- CsNbRb2Se3Te (Cm, No. 8), uniaxial strain ∥ [010]: +2%: AM05 calculated bandgap 1.84 eV
- Heusler Fe2GaV, (001) in-plane biaxial strain of -2.25%: r2SCAN+SOC calculated bandgap 0.00 eV
- Co2NiPtSi2 (P-4m2, No. 115): DFT (LDA) calculated bandgap 0.00 eV
- C2Hf4SiSn (P-6m2, No. 187): DFT-HSE06 calculated bandgap 0.00 eV
- As4CdGe2Mg (I-4, No. 82): DFT-r2SCAN calculated bandgap 0.72 eV
- Ge2InScSe5 (P3m1, No. 156): DFT-HSE06 calculated bandgap 0.00 eV
- copper(I) oxide (Cu2O) (Pn-3m, No. 224), (110) in-plane biaxial strain of +3%: DFT-HSE06 calculated bandgap 1.89 eV; vs expt.: unstrained Cu2O (cuprite, Pn-3m): band gap = 2.17 eV
- CoFe4Ni (P2/m, No. 10): HSE12s calculated bandgap 0.00 eV